Formula, Space group, expt., Functional, Result
ZrSiSe, P4/nmm, volume 18.30 Å³/atom (diffraction), r2SCAN meta-GGA, volume 18.9 Å³ per atom
Al2GaAu3Os2, P4/mmm, -, DFT (PBEsol), volume 14.9 Å³ per atom
ZnCu2GeTe4, Pmm2, "ZnCu2GeTe4 (stannite, I-42m): density 6.067 g/cm³ (300 K, X-ray)", r2SCAN+rVV10, density 5.99 g/cm³; energy above competing phases 32 meV/atom; cohesive energy 3.19 eV/atom; states at Fermi level 0.13 per eV per atom
LaKTe2, R-3m, -, G0W0 with spin-orbit coupling, calculated band gap 2.49 eV
NiSi2P3, Cc, -, "PBEsol, Reuss's bound at 300 K", Reuss bulk modulus at 300 K by PBEsol 110.6 GPa
Pt5Pr4Sr, Cmcm, -, BEEF-vdW, volume 25.8 Å³ per atom
potassium tetraperoxovanadate, I-42m, -, "r2SCAN, of the electrons alone, at long wavelengths", refractive index 1.674; birefringence 0.033
rock-salt thallium chloride, Fm-3m, -, r2SCAN+rVV10, change of the mean refractive index with pressure 45.39 10⁻³ per GPa; largest acousto-optic figure of merit for longitudinal sound 179.24 10⁻¹⁵ s³/kg; largest Brillouin figure n⁷p²/ρv 1758.8 10⁻⁹ m² s/kg